1. ordered RuSn0.75Si0.25 (R3, No. 146): DFT-PBE volume 16.6 Å³ per atom
2. lanthanum titanium trioxide (P3m1, No. 156): DFT-PBE volume 13.5 Å³ per atom [experimental value: LaTiO3 (Pm-3m): volume = 12.05 Å³/atom (diffraction)]
3. Pb2SnTiO6 (P4/mmm, No. 123): SevenNet-0+D3(BJ) (machine-learned potential) volume 13.1 Å³ per atom
4. Ge5Si11 (Pm), +0.5% biaxial strain in the (001) plane: MACE-MPA-0 (machine-learned potential) volume 21.4 Å³ per atom
5. trigonal tellurium: PBE+D3(BJ) volume 32.7 Å³ per atom [experimental value: volume = 33.94 Å³/atom (diffraction)]
6. InAl5N6 (P3m1, No. 156), under 20 GPa: SCAN volume 10.2 Å³ per atom
7. YAuCu4 (F-43m): DFT-PBE volume 15.2 Å³ per atom
8. AgAu4In (P-6m2, No. 187): PET-OMat-S (machine-learned potential) volume 18.9 Å³ per atom
9. FeCoNi6 (P4/mmm): MACE-MPA-0 (machine-learned potential) volume 11.1 Å³ per atom
10. GaScO3 (R-3c, No. 167): DFT-r2SCAN volume 11.6 Å³ per atom
11. rock-salt titanium nitride (Fm-3m, No. 225), +2% uniaxial strain parallel to [001]: MEAM (force field) volume 9.7 Å³ per atom [experimental value: unstrained TiN (Fm-3m): volume = 9.49 Å³/atom (diffraction)]
12. YInSnMoS8 (I-4m2, No. 119), under 3 GPa: vdW-DF2 volume 26.7 Å³ per atom
13. NbTi5C2N2 (C2, No. 5): PET-OMat-S (machine-learned potential) volume 11.9 Å³ per atom
14. FePt (Pm-3m): DFT-PBEsol (remark: not the ground state) volume 13.8 Å³ per atom [experimental value: FePt (P4/mmm): volume = 13.80 Å³/atom (diffraction)]
15. L12-ordered Fe3Pd, ferromagnetic order: DFT-PBE volume 13.1 Å³ per atom [experimental value: Fe3Pd (Pm-3m): volume = 13.91 Å³/atom (diffraction)]
16. L12 MnPt3 (Pm-3m, No. 221), under 3 GPa: PET-OMat-S (machine-learned potential) volume 14.9 Å³ per atom [experimental value: MnPt3 (Pm-3m) at ambient pressure: volume = 14.83 Å³/atom (diffraction)]